Crystal	Symmetry	Theory	Volume per atom [Å³/atom]	measured
Ti4AlSi4Ge3	C2	GGA-PBEsol	14.7	-
Ni-Cu-Al compound NiCu<sub>4</sub>Al<sub>5</sub>	Cm	r²SCAN	13.4	-
Ni-Fe compound NiFe	C2	GGA-PBEsol	10.8	NiFe (P4/mmm): volume 11.49 Å³/atom (diffraction)
Zr<sub>3</sub>CN<sub>2</sub>	Immm	LDA	12.0	-
indium scandium aluminum nitride (InSc<sub>3</sub>Al<sub>2</sub>N<sub>6</sub>)	Cm	PET-OMat-S+D3(BJ) (machine-learned potential)	13.0	-
Ir-Pd compound Ir<sub>3</sub>Pd	Pm-3m	GGA-PBE	14.7	-
InSbSTe<sub>2</sub>	R3m	MACE-MPA-0+D3(BJ) (machine-learned potential)	27.9	-
ordered Ge<sub>0.5</sub>Si<sub>0.5</sub>O<sub>2</sub>	P2<sub>1</sub>/c	rigid-ion Morse (force field)	8.9	-
ordered Mg<sub>0.25</sub>Cd<sub>0.75</sub>O	Amm2	r²SCAN	15.9	-
CoPtAl2	Pmc21	GGA-PBEsol	13.5	-
Cd<sub>3</sub>AlGaSnO<sub>8</sub>	Cm	GGA-PBE	13.1	-
magnesium hafnate	R3c	GGA-PBE	11.8	-
CdZnSSe	P3m1	PET-OMAD-S (machine-learned potential)	23.5	-
IrRh2Al3	P-3m1	MACE-MPA-0 (machine-learned potential)	13.6	-
silver copper oxide (AgCuO<sub>2</sub>)	C2/m	GGA-PBE	13.1	AgCuO2 (R-3m): volume 12.39 Å³/atom (diffraction)
tantalum niobium nitride (TaNb<sub>2</sub>N<sub>3</sub>)	R32	AM05	10.7	-